Crystal & Space group & System & Functional & Remark & Result & measured \\
\hline
Ba$_2$CaTeO$_6$(110) surface & Fm-3m, cubic & 5.9-Å-thick slab & DFT (PBEsol) & - & calculated E$_g$^dir 2.376 eV & - \\
Ca$_2$AlF$_8$ & - & (100) thin film, thickness ≈ 13 Å, indices referred to the ordered cell & HSE06 hybrid DFT & - & near-Fermi-level density of states (DOS, window half-width ≈ 0.2 eV) 0.420 states/eV per atom & - \\
CeCuOTe(100) surface & P4/nmm, tetragonal & 4.0-Å-thick slab & PBEsol+SOC & - & work function φ 3.33 eV & - \\
WMoPt$_2$ & P4/mmm, tetragonal & Ag dopant on a Pt site, 1 in every 16 substituted & r2SCAN meta-GGA & - & near-Fermi-level density of states (DOS, window half-width ≈ 0.4 eV) 0.715 states/eV per atom & - \\
Sc$_3$ZrN$_4$ & Cmmm, orthorhombic & - & r²SCAN+D3(BJ) & - & near-Fermi-level density of states (DOS, window half-width ≈ 0.4 eV) 0.155 states/eV per atom & - \\
LiCuIn2Se4 & I-42m & neutral In vacancy, 32-atom cell & HSE06 hybrid DFT & - & calculated largest spacing between adjacent energy levels near the Fermi level 0.696 eV; calculated occupied-unoccupied gap 0.253 eV; total magnetization of the cell 3 Bohr magnetons; max. atomic spin moment m$_s$ 0.292 Bohr magnetons & undoped LiCuIn2Se4 (alloy, I-42d): band gap 1.5 eV \\
Zr2TaGe6 & C222 & - & r2SCAN meta-GGA & - & formation energy per atom -0.42 eV/atom & - \\
GaB3N2P2 & Cm & neutral Ga-on-P antisite (next to 3 B), 32-atom cell, from the pure elements & DFT-LDA & doubtful: it includes the strain energy of another functional's geometry & defect formation enthalpy ΔH$_f$ 1.37 eV & - \\
LaO$_2$(010) surface & C2/m, monoclinic & 8.2-Å-thick slab & r2SCAN meta-GGA & - & EA 0.73 eV & - \\
HfFeNiSi$_2$(100) surface & I-4m2, tetragonal & 7.4-Å-thick slab & HSE06 hybrid DFT & doubtful: it includes the strain energy of another functional's geometry & surface energy 2.05 J/m^2 & - \\
Ca$_5$Mg & P-62m, hexagonal & neutral Mg self-interstitial, supercell size: 36 atoms & r2SCAN meta-GGA & - & maximum atomic displacement in the host lattice 0.974 Å & - \\
Rb$_2$NiBr$_4$Cl$_2$ & I4/mmm, tetragonal & - & r2SCAN meta-GGA & - & a-axis length 7.148 Å; unit-cell edge length c 10.34 Å & - \\
Ni$_6$Au$_2$Sn$_4$BiSb & P1, triclinic & - & r2SCAN meta-GGA & - & average distance from Bi to its 5 nearest neighbors 2.700 Å & - \\
Ca2Pd2Bi & C2/c & - & MACE-MPA-0 (machine-learned potential) & - & atomic volume 24.0 Å³/atom & - \\
InAlS$_2$ & Ima2, orthorhombic & - & DFT (PBEsol) & - & v$_t$ (polycrystal) 2.438 km/s; Debye temperature from elastic constants 282.9 K & - \\
Ba$_2$YAg$_3$Bi$_4$ & P-4m2, tetragonal & neutral missing Ag atom (5-fold site), supercell size: 30 atoms & HSE06 hybrid DFT & - & near-Fermi-level density of states (DOS, window half-width ≈ 0.4 eV) 0.306 states/eV per atom & - \\